hexagonal Ru₅Pt₃ (P-6m2, No. 187), (0001)-plane biaxial strain: -2% by r²SCAN → volume 13.9 Å³ per atom
NbWS₂Se₂, freestanding sheet by PBE+rVV10L → work function 5.59 eV
orthorhombic W₂O₃Te₃ (Cmm2, No. 35), at p = 4 GPa by r²SCAN (remark: doubtful) → density of states within about 0.2 eV of the Fermi level 0.077 states/eV per atom
tetragonal La₂NiSiO₆ (P4/mmm, No. 123) by r²SCAN (remark: not the ground state) → density of states within about 0.2 eV of the Fermi level 0.121 states/eV per atom, spin polarisation near the Fermi level -69.44 %, largest spin moment on one atom 1.489 μB
rhombohedral HfZr₂Nb₂N₅ (R3m, No. 160), +1% uniaxial deformation along [0001] by r²SCAN → volume 11.5 Å³ per atom
trigonal SnGe₇Si₄ (P3m1, No. 156) by BLYP → formation energy 0.09 eV per atom
LaSc2S4Br (P4/mmm), +4.5% shear strain between [001] and [100] by PBEsol (remark: without LO-TO splitting) → highest zone-center phonon 314 cm⁻¹
paraelectric antimony sulfoiodide, -1.2% uniaxial deformation along [010] by r²SCAN+D3(BJ) (remark: doubtful: the result may have an error that comes from the set-up or the analysis) → electron effective mass 0.37 electron masses
B1 cesium iodide, (001) in-plane biaxial strain of +3%, no out-of-plane cell relaxation by r²SCAN → electron effective mass 0.37 electron masses; vs measured: unstrained CsI (CsCl type, Pm-3m): electron mass 0.96 m_e (polaron mass)
rock salt tin antimonide (Fm-3m, No. 225), (001)-plane biaxial strain: +1% by PBEsol (remark: without LO-TO splitting) → highest zone-center phonon 95 cm⁻¹
BAl2N3 (P3m1) by PBE+SOC → calculated smallest direct gap 4.060 eV
chalcopyrite silver gallium sulfide (I-42d, No. 122) by HSE06@PBE → calculated smallest direct gap 2.025 eV; vs measured: band gap 2.73 eV
La2YLuO6 (Pm), -3% uniaxial strain along [100] by PBE → energy relative to the unstrained cell 4.598 meV/atom, uniaxial stress, positive in tension -3.159 GPa
monoclinic Ru₂SnSeS₂ (Pc, No. 7), (010)-plane biaxial strain: +2% by PBE → longest distance from Ru to its first shell of neighbours 2.833 Å, strain normal to the (010) plane -1.026 %
tetragonal ordered Hf₀.₅Zr₀.₂₅Ti₀.₂₅O₂ (I-42m, No. 121), +1% uniaxial deformation along [110] by r²SCAN → volume 10.9 Å³ per atom
rhombohedral barium hexafluoroplatinate (R-3, No. 148) by PBEsol (remark: doubtful: it includes the strain energy of another functional's geometry) → formation energy -2.38 eV per atom
rhombohedral Ni₃In₂S₂ (R-3m, No. 166) by LDA → density of states within about 0.2 eV of the Fermi level 0.448 states/eV per atom
BiVSe4 (P-6m2) by PBE+D3(BJ) → volume 23.0 Å³ per atom
In2Ga2AsSb3 (Cm), +1.5% biaxial strain in the (001) plane, other dimensions held by PET-OMat-S+D3(BJ) (machine-learned potential) → energy relative to the unstrained cell 4.683 meV/atom, mean in-plane stress, positive in tension 1.584 GPa
cubic NaTaO3 (Pm-3m), +1% biaxial strain in the (001) plane by SevenNet-0 (machine-learned potential) → lowest optical phonon at the zone centre (negative if imaginary) -102.4 cm⁻¹
2H-tungsten diselenide, -1.6% uniaxial deformation along [1-100] by MACE-MPA-0+D3(BJ) (machine-learned potential) (remark: without LO-TO splitting) → highest zone-center phonon 300 cm⁻¹; vs measured: unstrained WSe2 (P63/mmc): highest zone-centre phonon 310 cm⁻¹ (resonant Raman scattering)
Ta7Co6 (R-3m), +0.75% shear strain between [0001] and [11-20] by EAM (force field) → energy relative to the unstrained cell 0.060 meV/atom, shear stress 0.173 GPa
In2Ga3AlN6 (Cm), +3% biaxial strain in the (001) plane by PBEsol → hole mass (harmonic mean over directions) 0.468 m_e, energy relative to the unstrained cell 19.10 meV/atom, mean in-plane stress, positive in tension 7.994 GPa
AuBi4 (Ccce) by r²SCAN (remark: doubtful) → density of states within about 0.2 eV of the Fermi level 0.351 states/eV per atom